Computed values

Li3GeSe3 [R-3]; r2SCAN+rVV10; atomic volume 24 Å3/atom
Cs3MgCl5 (cesium magnesium chloride) [I4/mcm, tetragonal], (101) facet; r2SCAN+rVV10 (remark: may be polar); specific surface energy 0.3 J/m²
GeAs4Se8 [F-43m, cubic]; r2SCAN+rVV10; bulk modulus 40 GPa
WMoO6 (tungsten molybdenum oxide) [P3, trigonal], (11-21) facet; r2SCAN+U (remark: may be polar); specific surface energy 0.8 J/m²
GaZnCa2AsO3 [P4/nmm, tetragonal]; HSE06 hybrid DFT; theoretical bandgap 1.3 eV
MgNb2O6 (magnesium niobium oxide) [C2, monoclinic]; GGA-PBEsol; bulk modulus 94 GPa
CsB3C2N2 [P-6]; r2SCAN meta-GGA; atomic volume 15 Å3/atom
GeB31P32H [R3m, rhombohedral], spin polarisation off; r2SCAN+rVV10; formation enthalpy -0.4 eV atom⁻¹
intermetallic MnCoNiGa [I-4m2, tetragonal]; r2SCAN meta-GGA; magnetic moment 1.3 μB per atom [experiment: MnCoNiGa (F-43m): saturation moment per atom 1.117 μB (5 K, SQUID magnetometry)]
Gd16Si8O37 [P1, triclinic]; r2SCAN meta-GGA (remark: the magnetic order is undecided); magnetic moment 0.2 μB per atom
Sr2Pt6Si (strontium platinum silicide) [R-3m, rhombohedral], (10-11) facet; r2SCAN meta-GGA; work function 3.7 eV
HfRu4Ge2 [P42/mnm]; r2SCAN meta-GGA; theoretical density 11.25 g cm⁻³; cohesive energy of the solid 5.90 eV atom⁻¹; Fermi-level density of states 0.728 per eV per atom
RhIr2Pt4 [R-3m]; r2SCAN meta-GGA; theoretical density 20.38 g cm⁻³; energy above the convex hull of competing phases 30 meV/atom; cohesive energy of the solid 6.02 eV atom⁻¹; Fermi-level density of states 1.30 per eV per atom
AgTe (silver telluride) [P-3m1, trigonal]; r2SCAN+D4; magnetic moment 0.0 μB per atom
Al2ZnSiN4 [I-42m, tetragonal], (102) facet; r2SCAN meta-GGA; specific surface energy 2.5 J/m²
ScAgLu22Ba12O48 [P1, triclinic]; r2SCAN meta-GGA; theoretical density 8.51 g cm⁻³; energy above the convex hull of competing phases 60 meV/atom; cohesive energy of the solid 6.55 eV atom⁻¹
intermetallic Pr3Ru2Cu [Pnma, orthorhombic], spin polarisation off; r2SCAN meta-GGA; formation enthalpy -0.1 eV atom⁻¹
fluorite CaF2; HSE06 hybrid DFT; theoretical minimum vertical gap between the valence and conduction bands 9.73 eV [experiment: smallest direct gap 11.7 eV (fluorite, single crystal, Γ15-Γ1 interband transition, above exciton peak, reflection spectra)]
NbRh4Ge [P4/mmm]; r2SCAN meta-GGA; shear modulus 110 GPa; Young's modulus E 289 GPa
Sn2YLuBaSe [Pmmn, orthorhombic]; r2SCAN+rVV10; theoretical density 6.81 g cm⁻³; energy above the convex hull of competing phases 72 meV/atom; cohesive energy of the solid 4.74 eV atom⁻¹; Fermi-level density of states 0.38 per eV per atom
orthorhombic GeS [Pnma]; r2SCAN+D4; formation enthalpy -0.3 eV atom⁻¹ [experiment: formation enthalpy -69 kJ/mol (orthorhombic)]
Co2GaGe [Fm-3m], (110) surface; r2SCAN meta-GGA; r2SCAN E_ads(H2, molecular) -0.32 eV
CsRbS4 [I-42d]; r2SCAN+rVV10; theoretical density 2.88 g cm⁻³; energy above the convex hull of competing phases 33 meV/atom; cohesive energy of the solid 3.15 eV atom⁻¹
HfGd3O5N [Cmc21, orthorhombic], (221) facet; r2SCAN meta-GGA; specific surface energy 1.2 J/m²